DFT results

Ni4Pd4Rh in I4/mmm, #139, (110) facet, 11.2 Å film; r²SCAN+rVV10; net spin moment 0.69 μ_B/atom
ordered Si0.5Ge0.5 in R3, #146, Sb_Ge center (next to 2 Ge and 2 Si), 1 in 16; HSE06 (remark: doubtful: it includes the strain energy of another functional's geometry); ΔE_sub 0.61 eV
Nb5Te in Cmmm, #65, (010) facet, 6.9 Å film; r²SCAN+SOC (remark: doubtful: it includes the strain energy of another functional's geometry); surface energy γ 2.91 J/m^2
ScCuSe2, (110) film, about 11 Å thick (on the ordered crystal's own axes), with Te for the outermost Se; HSE06; calculated band gap 1.51 eV
Zn2IrMg2 in C2/c, #15; HSE06; DOS within ~0.4 eV of E_F 0.279 states/eV per atom
TiTe in I41md, #109, neutral C_i center, 36-atom cell; HSE06; calculated HOMO-LUMO gap 0.000 eV
SrMnRhGe2 in I-4m2, (100) surface, 6.2 Å film; PBEsol; mean nearest-neighbour (NN) spacing 2.568 Å; slab thickness d between the centres of the outermost atoms 4.385 Å; shortest nearest-neighbor distance 2.378 Å
Ni2RhIr in I-4m2, #119, Au_Ir center, 1 in 9; r2SCAN; DOS within ~0.4 eV of E_F 1.326 states/eV per atom
Cd4Sr6GeP7 in C2/m, #12, close pair; PBEsol (remark: doubtful); E_int of the pair (< 0 for attraction) 0.012 eV
Cu2ZnGeS2Te2 in Fmm2; PBEsol; DOS within ~0.4 eV of E_F 0.166 states/eV per atom
Nb5Ta4Hf in P4/mmm, #123; HISS; DOS within ~0.2 eV of E_F 1.156 states/eV per atom
Cd2Hg2S3Te in Pm, neutral Cd-on-Hg antisite (next to 3 S and 1 Te), 32-atom cell, from the pure elements; HSE06 (remark: doubtful: it includes the strain energy of another functional's geometry); formation energy -0.96 eV
Pd9Sc2Te in P4/mmm, #123; HSEsol; DOS within ~0.4 eV of E_F 0.383 states/eV per atom
AsP, Ge_As center in a sheet, 12.5% Ge; LDA; ionisation energy 5.34 eV
AlGa2In3As6 in Pmm2, #25, Zn_Ga center, 1 in 4; PET-OMAD-S (machine-learned potential); ΔE_sub 0.51 eV
Zn2Pt3Ti2 in R-3m, #166, (0001) facet, 13.2 Å film; HSE06; vacuum work function 4.42 eV
baddeleyite-type TiO2 in P21/c, #14, Sb_Ti center, 1 in 8; r2SCAN; calculated largest spacing between adjacent energy levels near the Fermi level 2.582 eV; calculated HOMO-LUMO gap 0.000 eV [observed: undoped TiO2 (I41/amd): optical gap 3.2 eV (the edge, not the first allowed direct transition, at room temperature, by optical absorption)]
PbZr2C in P63/mmc, #194, (11-20) facet, 5.1 Å film; HSEsol (remark: doubtful: it includes the strain energy of another functional's geometry); surface energy γ 2.05 J/m^2
AgBaSeF in P4/nmm, #129, (100) facet, 8.6 Å film; optB88-vdW; electron affinity 2.85 eV
Co2CeB2C in I4/mmm, #139; SG4; volume per atom 10.6 Å³/atom
Zr2Ti3Ge4 in P21/c; PET-OMat-S (machine-learned potential); E_f -0.83 eV per atom
D019 Ir3W in P63/mmc, #194, (10-10) facet, 14.3 Å film; r2SCAN; mean nearest-neighbour (NN) spacing 2.680 Å; slab thickness d between the centres of the outermost atoms 12.49 Å; shortest nearest-neighbor distance 2.640 Å
AlAgS2 in Pna21, #33, (010) facet, 15.7 Å film; mBEEF; electron affinity 3.71 eV
Hg in P63/mmc; r2SCAN; c 10.96 Å